With r2SCAN+rVV10, we obtain for Nb3O5F4 [P1, no. 1] (remark: the magnetic order is undecided) a magnetic moment of 0.02 μB per atom. Calculations on a Lu2MoO6(11-1) slab [P2/c, no. 13] with r2SCAN+U yield a surface energy of 1.10 J/m². With ensemble Monte Carlo (on r2SCAN's valleys corrected by HSE06), we obtain for zinc diphosphate (Zn2P2O7) [P-1, no. 2] (bands: hse06, direction: fastest, kelvin: 600, field: 100, length: 50) (remark: with imaginary phonons left out) a mean velocity of electrons over their first 50 nm at 100 kV/cm and 600 K of 0.21 10⁷ cm/s and an electron mobility along the field by Monte Carlo at 600 K of 22 cm²/(V s). Calculations on BiCd2SbI4 [P2/m] with r2SCAN+rVV10 yield a magnetic moment of 0.00 μB per atom. Calculations on the (110) surface plane of trifluorosulfonium tetrafluoroborate ((SF3)(BF4)) [P23, no. 195] with r2SCAN+rVV10 yield a surface energy of 0.08 J/m². Calculations on Cu3Au3Ta2Te8 [R3m, no. 160] (temperature: 300) with Boltzmann equation in r2SCAN yield a mean lattice thermal conductivity at 300 K by the Boltzmann equation in r2SCAN of 1.84 W/(m K), a lattice thermal conductivity in its worst direction at 300 K by the Boltzmann equation in r2SCAN of 1.84 W/(m K), a ratio of the best direction's lattice thermal conductivity to the worst's at 300 K by the Boltzmann equation in r2SCAN of 1.00, a mean width of the phonons, as a share of their frequency, at 300 K by the Boltzmann equation in r2SCAN of 2.77 % and a share of the lattice thermal conductivity that is tunnelling between modes at 300 K by the Boltzmann equation in r2SCAN of 2.73 %. Calculations on a Ca2PtInGaAs3(11-22) slab [P-6m2, no. 187] with r2SCAN+rVV10 yield a work function of 4.07 eV. Calculations on BiInS3 [Pnma, no. 62] with HSE06 hybrid DFT yield a calculated least direct gap of 2.49 eV. Experiment gives BiInS3 (Pnma) a band gap of 1.3 eV (film, 500 nm, optical absorption). Calculations on Li5Nb5WO18 [P1, no. 1] with r2SCANh, of the electrons alone, at long wavelengths yield a refractive index of 1.985 and a birefringence of 0.390. Calculations on HgGeO3 [R-3, no. 148] with HSE06+D3 yield a magnetic moment of 0.00 μB per atom. With r2SCAN meta-GGA, we obtain for a Mn2Al15C8(100) slab [P2/c, no. 13] a surface energy of 1.05 J/m². With r2SCAN meta-GGA, we obtain for NiGe [P63/mmc] a bulk modulus of 155 GPa. With DFT (PBEsol), we obtain for Sr3LaO4 [Pm-3m, no. 221] a magnetic moment of 0.00 μB per atom. Calculations on CsRb4SnP3 [P21/c, no. 14] (temperature: 300) with r2SCAN+rVV10 yield a lattice thermal conductivity in its best direction at 300 K by the Boltzmann equation in r2SCAN of 0.33 W/(m K), a mean lattice thermal conductivity with one isotope of each element at 300 K by the Boltzmann equation in r2SCAN of 0.30 W/(m K), a share of the heat-carrying phonons' scattering that is by four-phonon collisions at 300 K by the Boltzmann equation in r2SCAN of 18.4 %, a free path beyond which half of the heat is carried at 300 K by the Boltzmann equation in r2SCAN of 5.4 nm, a lattice thermal conductivity along a at 300 K by the Boltzmann equation in r2SCAN of 0.31 W/(m K) and a lattice thermal conductivity along b at 300 K by the Boltzmann equation in r2SCAN of 0.29 W/(m K). Calculations on copper indium sulfide (CuInS2) [Pmc21, no. 26] with r2SCAN meta-GGA yield a formation energy of -0.64 eV per atom. Measurements on CuInS2 (I-42d) find a formation enthalpy of -221.7 kJ/mol. Calculations on Sc4SiBiTe2 [R-3m, no. 166] with r2SCAN meta-GGA yield a shear modulus of 42 GPa and a Young's modulus of 104 GPa. Calculations on TaTcSi [Ima2, no. 46] with r2SCAN meta-GGA yield a bulk modulus of 255 GPa. With HSE06 hybrid DFT, we obtain for TlHg3Cd3SnAs3Se12 [R3] a calculated band gap of 2.45 eV. With optB86b-vdW, we obtain for LaSbTe3 [R3m, no. 160] a volume of 35.3 Å³ per atom. Calculations on Sc3P2S [P63/mmc, no. 194] with r2SCAN meta-GGA yield a magnetic moment of 0.00 μB per atom. With DFT (PBEsol), we obtain for Mg3Ni20B6 [Fm-3m, no. 225] a shear modulus of 96 GPa and a Young's modulus of 250 GPa. With DFT (PBEsol), we obtain for Cs2Te3 [Cmc21, no. 36] a volume of 42.5 Å³ per atom. With r2SCAN meta-GGA, we obtain for a Zr3GeN2(10-11) slab [P63/mmc, no. 194] a surface energy of 1.73 J/m². With r2SCAN meta-GGA, we obtain for YZnGa2 [Cmcm, no. 63] a bulk modulus of 85 GPa. With HSE06 hybrid DFT, we obtain for Cs4TlZr7Ti4Nb7O42 [P1] a calculated band gap of 4.86 eV. Calculations on Hf7ZrO16 [P-1] with r2SCAN meta-GGA yield a formation energy of -3.79 eV per atom. With r2SCAN+U, we obtain for GdFeO3-type YTiO3 a share of the positive part of the expansion at 300 K that modes with a negative Grüneisen parameter cancel, by r2SCAN+U of 0.00 % and a mean linear thermal expansion at 300 K in the full quasi-harmonic approximation by r2SCAN+U of 10.7 10⁻⁶/K. With r2SCAN+rVV10, we obtain for KAlSb4 [Pnma, no. 62] a calculated band gap of 0.50 eV. Calculations on TaMoCN [P3m1, no. 156] with r2SCAN meta-GGA yield a volume of 10.6 Å³ per atom. With Boltzmann equation in r2SCAN, we obtain for Zn2Sc2O5 [R3m, no. 160] a share of the lattice thermal conductivity that is tunnelling between modes at 300 K by the Boltzmann equation in r2SCAN of 3.41 %, a ratio of the best direction's lattice thermal conductivity to the worst's at 300 K by the Boltzmann equation in r2SCAN of 1.45, a lattice thermal conductivity in its worst direction at 300 K by the Boltzmann equation in r2SCAN of 8.16 W/(m K), a mean width of the phonons, as a share of their frequency, at 300 K by the Boltzmann equation in r2SCAN of 2.61 %, a mean lattice thermal conductivity at 300 K by the Boltzmann equation in r2SCAN of 10.63 W/(m K) and a mean lattice thermal conductivity in r2SCAN at 300 K in grains of 20 nm of 4.7 W/(m K). Calculations on KGa5N5H [P3m1, no. 156] with HSE06 hybrid DFT yield a magnetic moment of 0.00 μB per atom. Calculations on Cd5OS4 [I-4m2, no. 119] with HSE06 hybrid DFT yield a complexity factor of the electrons in HSE06 of 0.9, an electron mass in HSE06, in the lightest direction of 0.17 mₑ, an electron mass in HSE06, in the heaviest direction of 0.18 mₑ, a least vertical distance from the electrons' band to the next, near its edge, in HSE06 of 1.95 eV, an assured complexity factor of the electrons in HSE06 of 0.9 and an assured density-of-states mass of the electrons in HSE06 of 0.17 mₑ.